Calculated properties

| crystal | space group | case | method | remark | net magnetization [μ_B/atom] | experimental value |
|---|---|---|---|---|---|---|
| iron nickel phosphide FeNiP | No. 189 | - | PBEsol | - | 0.39 | - |
| intermetallic V$_4$RhAu$_3$ | No. 139 | at the lattice parameters of Ta$_4$RhAu$_3$ | HSE06 | - | 1.24 | - |
| cobalt chromium fluoride CoCrF$_6$ | No. 148 | - | r2SCAN | not the ground state | 0.78 | - |
| ordered MnS$_{0.75}$Se$_{0.25}$ | No. 8 | - | r2SCAN+rVV10 | not the ground state | 2.50 | - |
| intermetallic MnInAl$_2$ | No. 139 | - | r2SCAN-L | - | 0.51 | - |
| Sr2Fe2OSe2F2 | I4/mmm | at 12 GPa | rVV10 | - | 0.73 | - |
| intermetallic Zr$_2$MnFeRu$_4$ | No. 139 | - | HSE06 | - | 1.01 | - |
| intermetallic VFe$_2$ | No. 71 | - | PBEsol | doubtful | 1.06 | - |
| LiEuSF | No. 129 | - | PBEsol+SOC | - | 1.74 | - |
| niobium rhodium bismuth antimonide Nb$_4$Rh$_4$Bi$_3$Sb | No. 215 | - | r2SCAN | - | 0.33 | - |
| lithium iron chloride LiFeCl$_6$ | No. 2 | - | HSE06 | - | 0.00 | - |
| iron manganese boride Fe$_3$MnB$_2$ | No. 42 | - | r2SCAN+rVV10 | - | 1.60 | - |
| AlRuBiLaO$_6$ | No. 146 | - | LDA | - | 0.10 | - |
| Cu3Au-type Pt$_3$V | - | uniaxial strain ∥ [001]: +1.5% | HSE06 | doubtful | 0.33 | unstrained Pt3V (Pm-3m): saturation moment per atom = 0.025 μB (4.2 K, high-field magnetization to 150 kOe) |
| silver manganese gallium telluride AgMn$_2$GaTe$_4$ | No. 121 | - | r2SCAN | not the ground state | 1.25 | - |
| zinc rhodium fluoride ZnRhF$_6$ | No. 148 | under biaxial strain of +0.8% in the (0001) plane | r2SCAN | - | 0.12 | - |
| ReLi$_2$Br$_2$Cl$_4$ | No. 2 | - | r2SCAN+rVV10 | not the ground state | 0.33 | - |
| full-Heusler AlCo$_2$Mn | - | under biaxial strain of +2.4% in the (111) plane | PBEsol | - | 1.01 | unstrained AlCo2Mn (Fm-3m): saturation moment per atom = 0.99 μB (polycrystal, 5 K, SQUID magnetometry) |
| calcium rhodium cobalt phosphide CaRhCoP$_2$ | No. 119 | +3% [110]/[001] shear strain | LDA | - | 0.12 | - |
| Co$_3$N (tricobalt nitride) | No. 182 | - | HSE06 | - | 1.51 | - |
| F6 Na1 Ru1 | P312, No. 149 | - | PBEsol | - | 0.38 | - |
| intermetallic VMn$_2$Al | No. 225 | - | SCAN+rVV10 | doubtful | 1.05 | saturation moment per atom = 0.455 μB (L2_1) |
| intermetallic Hf$_2$Co$_4$AgAu | No. 139 | - | MS-B86bl | - | 0.23 | - |
| strontium manganese copper phosphide SrMnCuP$_2$ | No. 119 | - | r2SCAN | not the ground state | 0.80 | - |
| sodium osmium fluoride NaOsF$_6$ | No. 166 | - | HSE06 | - | 0.38 | - |
| VAu3 | R-3m | - | PBEsol | - | 0.85 | - |
| intermetallic CrFeCoPb | No. 216 | at the lattice parameters of CrFeCoGe | LDA | - | 0.76 | - |
| copper nickel oxide CuNiO$_2$ | No. 12 | under biaxial strain of -1% in the (001) plane | N12 | - | 0.25 | - |
| cadmium cobalt oxide CdCo$_3$O$_4$ | No. 166 | - | PBEsol | not the ground state | 1.10 | - |
| intermetallic MnRhPtGa | No. 216 | at the lattice parameters of MnRhPtAl | AM05 | - | 1.13 | - |
| rubidium chromium fluoride RbCrF$_6$ | No. 148 | under biaxial strain of -1.2% in the (0001) plane | LDA+U | - | 0.12 | - |
| barium iron lead oxide Ba$_3$Fe$_2$PbO$_9$ | No. 164 | - | r2SCAN+rVV10 | not the ground state | 0.53 | - |